MgS(100) [Fm-3m]/GeTe(11-20) [R3m] was studied in r2SCAN+rVV10, where its W_sep equals 0.331 J/m², its shortest distance across the interface equals 3.21 Å and its interface dipole Δ equals -0.0519 eV.
Within r2SCAN+rVV10 with HSE06 band edges, P63/mmc Ti2AlC(0001) on Fm-3m K2Pt(111) (remark: this method failed a lab check: a barrier's change between two metals on one substrate) is found to have an electron barrier height of 0.223 eV and a hole barrier height of 1.60 eV.
Within r2SCAN+rVV10 with HSE06 band edges, Al(111) [Fm-3m]/MoSe2(0001) [P6_3/mmc] (remark: this method failed a lab check: a barrier's change between two metals on one substrate) is found to have an electron barrier height of 0.552 eV and a hole barrier height of 0.850 eV.
Ge3AsP2 in C2/m was studied in rev-vdW-DF2, where its calculated E_g equals 0.43 eV.
MnNi2 intermetallic in Cmmm was studied in r²SCAN, where its ρ_calc equals 8.30 g cm⁻³, its E_hull (compound itself excluded from the hull) equals 39 meV atom⁻¹, its atomization energy per atom equals 4.37 eV atom⁻¹ and its total DOS at the Fermi energy equals 0.54 per eV per atom.
Mg(10-10) [P6_3/mmc]/Cu3Ge(001) [Pmmn] was studied in r2SCAN+rVV10, where its W_sep equals 1.88 J/m², its shortest distance across the interface equals 2.57 Å and its junction contact potential equals -1.02 eV.
R-3m GeSb2Te4(0001) on P-3m1 MgAl2C2(0001) was studied in r2SCAN+rVV10, where its W_sep equals 0.486 J/m², its shortest distance across the interface equals 2.92 Å and its interface dipole Δ equals 0.818 eV.
gurimite (barium orthovanadate) was studied in r²SCAN, where its volume per atom equals 15.9 Å3/atom. Measurements on Ba3V2O8 (R-3m) find a volume of 15.79 Å³/atom (diffraction).
P6/mmm NdGa2(0001) on P42/n Ag4SiO4(101) was studied in r2SCAN+rVV10 (remark: this method failed a lab check: work of separation), where its W_sep equals 4.42 J/m².
NbB2(10-11) [P6/mmm]/Nb3Au(110) [Pm-3n] was studied in r2SCAN+rVV10, where its W_sep equals 4.21 J/m², its shortest distance across the interface equals 2.17 Å and its junction contact potential equals 0.309 eV.
Ba2OTe(001) [P4/nmm]/ZrS3(001) [P2_1/m], lattice match 2 was studied in r2SCAN+rVV10, where its W_sep equals 0.369 J/m², its shortest distance across the interface equals 3.58 Å and its interface dipole Δ equals -0.628 eV.
Within r2SCAN+rVV10 with HSE06 band edges, 1L-CF/1L-HfS3 is found to have an E_c(CF) - E_c(HfS3) of 0.480 eV.
a Cr(110)/YPO4(100) (zircon type) stack was studied in r2SCAN+rVV10 with HSE06 band edges, where its electron barrier height equals 3.31 eV.
a LaNbO4/4H-SiC stack was studied in dielectric-dependent PBE0 (remark: a learned potential made the glass), where its calculated insulator band gap equals 5.36 eV.
Within r²SCAN, body-centered cubic vanadium metal is found to have a ρ_calc of 6.38 g cm⁻³, an E_hull (compound itself excluded from the hull) of -1 meV atom⁻¹, an atomization energy per atom of 4.65 eV atom⁻¹ and a total DOS at the Fermi energy of 1.67 per eV per atom. In the lab, it shows a density of 6.11 g/cm³ (bcc) and a cohesive energy of 5.31 eV per atom.
Re(10-10) [P6_3/mmc]/TiO2(101) [P4_2/mnm] was studied in r2SCAN+rVV10, where its shortest distance across the interface equals 1.96 Å and its interface dipole Δ equals -0.00209 eV.
Within r2SCAN+rVV10 with HSE06 band edges, a film of BAs(111)A [F-43m] on TiO2(110) [P4_2/mnm], lattice match 2 is found to have an E_v(BAs) - E_v(TiO2) of 2.96 eV and an E_c(BAs) - E_c(TiO2) of 1.34 eV.
Within r2SCAN+rVV10, BL VF4 (remark: this method failed a lab check: normal stiffness) is found to have a perpendicular interlayer spring constant per unit area (k_⊥) of 80.4 GPa/nm.
Within HSE06 with r2SCAN's spin-orbit shift, 1L-BiOCl/1L-SnSe2 is found to have a calculated band gap E_g of SnSe2 of 1.45 eV and a calculated band gap E_g of BiOCl of 3.51 eV.
Within r2SCAN+rVV10 with HSE06 band edges, Ag(100) [Fm-3m]/Bi2Se3O10(110) [C2/c], lattice match 2 (remark: this method failed a lab check: a barrier's change between two metals on one substrate) is found to have an electron barrier height of 1.11 eV and a hole barrier height of 3.58 eV.
Within r2SCAN+rVV10, GaAs(110) [F-43m]/WSe2(0001) [P6_3/mmc] is found to have a W_sep of 0.253 J/m², a shortest distance across the interface of 3.50 Å and an interface dipole Δ of 0.0210 eV.
P-3m1 Ge2Sb2Te5(0001) on P21/c CaTiSiO5(100) was studied in r2SCAN+rVV10 with HSE06 band edges, where its E_v(Ge2Sb2Te5) - E_v(CaTiSiO5) equals 3.45 eV and its E_c(Ge2Sb2Te5) - E_c(CaTiSiO5) equals -0.954 eV.
Within HSE06 + spin-orbit coupling, an InxGa1−xN (x = 0.25)/In0.3125Al0.375Ga0.3125N heterostructure on a (0001) Mg0.3125Zn0.6875O substrate is found to have an E_c(In0.3125Al0.375Ga0.3125N) - E_c(In0.25Ga0.75N) of 0.282 eV, a calculated band gap E_g of In0.25Ga0.75N of 2.29 eV and a calculated band gap E_g of In0.3125Al0.375Ga0.3125N of 2.69 eV.
Pb2ZrTiO6(110) [I4mm] [perovskite (100)]/BaZrN2(001) [P4/nmm] was studied in r2SCAN+rVV10, where its W_sep equals 3.09 J/m², its shortest distance across the interface equals 2.01 Å and its interface dipole Δ equals 2.34 eV.